The (100) face of ordered La2S0.5Se2.5 (Immm, no. 71) (thickness t = 8.6 Å) was studied in hybrid DFT (HSE06), where its electron affinity equals 3.21 eV. Within DFT-PBEsol, CeRuSiH (P4/nmm, no. 129) is found to have a cell length a of 4.128 angstrom and a c-axis lattice parameter of 7.031 angstrom. In experiments on it, a = 4.18, c = 7.512 Å. Within DFT-PBEsol, Ti5NbNi6Ag3 (Cm, no. 8) (distant pair) is found to have a density of electronic states g(E) within roughly 0.4 eV on either side of the Fermi level of 0.865 states/eV per atom and a pair interaction energy E_int (negative values indicate attraction) of 0.004 eV. Within DFT (r2SCAN), Ti2NbNi3Cu3Al3 (Imm2, no. 44) is found to have a bulk elastic modulus of 171 GPa. The (001) face of MnRhP (Pnma, no. 62) (thickness t = 10.5 Å) was studied in DFT (r2SCAN), where its density of electronic states g(E) within roughly 0.2 eV on either side of the Fermi level equals 0.412 states/eV per atom, its spin polarization near the Fermi level equals -7.97 % and its largest local magnetic moment (spin contribution) equals 4.013 μ_B. Within DFT (LDA), Pd substituting for Sb (5-fold site) in stibnite Sb2S3 (Pnma) (1 in 16) is found to have a net spin magnetization integrated over the cell of 1 μ_B and a largest local magnetic moment (spin contribution) of 0.302 μ_B. Within hybrid DFT (HSE06), a neutral Sn-on-Na antisite in Na2SnF6 (P-31m) (27-atom cell, from the pure elements) (remark: doubtful: it includes the strain energy of another functional's geometry) is found to have a defect formation energy of 5.71 eV. The (10-11) face of SrOs2O6 (P-31m, no. 162) (thickness t = 10.2 Å) was studied in r2SCAN+D3(BJ), where its vacuum work function equals 4.53 eV. The (100) face of BaIrNiAs2 (I-4m2, no. 119) (thickness t = 6.0 Å) was studied in rev-vdW-DF2 (remark: doubtful: it includes the strain energy of another functional's geometry), where its surface energy per unit area equals 0.93 J m-2. The (10-11) face of Fe2Co3 (R-3m, no. 166) (thickness t = 8.5 Å) was studied in DFT (r2SCAN) (remark: not the ground state), where its density of electronic states g(E) within roughly 0.2 eV on either side of the Fermi level equals 0.723 states/eV per atom, its spin polarization near the Fermi level equals -65.27 % and its largest local magnetic moment (spin contribution) equals 3.010 μ_B. Pt2AsN3 (P21, no. 4) was studied in DFT-PBEsol, where its mass per unit volume equals 11.92 g/cm3, its mean NN distance equals 1.752 angstrom, its cell length a equals 5.110 angstrom, its b lattice parameter equals 5.164 angstrom, its c-axis lattice parameter equals 5.357 angstrom and its ∠(a, c) of the conventional cell equals 91.83 deg. The (101) face of Rb2TeCl2Br4 (I4/m, no. 87) (thickness t = 18.3 Å) was studied in DFT (LDA), where its VBM depth below vacuum equals 6.33 eV. Ag substituting for Ni in delta-Al3Ni2 (P-3m1) (1 in 12) was studied in DFT-PBEsol, where its density of electronic states g(E) within roughly 0.4 eV on either side of the Fermi level equals 0.280 states/eV per atom. Pb2CdTe3 (Immm, no. 71) was studied in PET-MAD-S 1.6 (machine-learned potential), where its mean atomic volume equals 32.7 Å³ per atom. A (110)-cut slab of V2Ga (thickness ≈ 11 Å, Al substituted for the outermost Ga) was studied in DFT-PBEsol, where its magnetic moment per atom equals 0.27 μB per atom. Within TM, a neutral Ta vacancy (4-fold site) in Ta5B2P (Fmmm) (32-atom cell) is found to have a density of electronic states g(E) within roughly 0.4 eV on either side of the Fermi level of 0.319 states/eV per atom. Within rev-vdW-DF2, the (100) surface of NpFe2Ge2 (I4/mmm) (4.0 Å film) (remark: doubtful: it includes the strain energy of another functional's geometry) is found to have a surface energy per unit area of 1.17 J m-2. The (11-20) face of Nb4Rh (R-3m, no. 166) (thickness t = 9.1 Å) was studied in DFT (r2SCAN), where its density of electronic states g(E) within roughly 0.2 eV on either side of the Fermi level equals 0.995 states/eV per atom. Within MACE-MPA-0 (machine-learned potential), a neutral vacant silver site in Mg5AgZn2 (Fmmm, no. 69) (32-atom cell, chemical potentials of the pure elements) is found to have a defect formation energy of 1.05 eV. Zr4Pd2Bi5Sb (Fmm2) was studied in hybrid DFT (HSE06), where its density of electronic states g(E) within roughly 0.4 eV on either side of the Fermi level equals 0.451 states/eV per atom. Within hybrid DFT (HSE06), a neutral Ga-on-In antisite in InGaAs2 (P-4m2) (32-atom cell) is found to have a calculated width of the largest electronic gap close to E_F of 0.647 eV and a calculated E_LUMO − E_HOMO of 0.647 eV. In experiments on undoped Ga0.5In0.5As (alloy, F-43m), the band gap is 0.81 eV. Within DFT-PBEsol, an aluminum-on-iron substitution (site 1 of 2) in α-FeMoO4 (C2/m, no. 12) (on 1 of 4 sublattice sites) is found to have a density of electronic states g(E) within roughly 0.4 eV on either side of the Fermi level of 0.324 states/eV per atom, a spin polarization near the Fermi level of -97.32 %, a net spin magnetization integrated over the cell of 11 μ_B and a largest local magnetic moment (spin contribution) of 3.287 μ_B. β-OsP4 was studied in DFT-PBEsol, where its mean atomic volume equals 15.5 Å³ per atom. Within hybrid DFT (HSE06), a lead-on-gallium substitution (site 2 of 5) in In3Ga5As7Sb (P1, no. 1) (on 1 of 10 sublattice sites) is found to have a calculated E_LUMO − E_HOMO of 0.000 eV.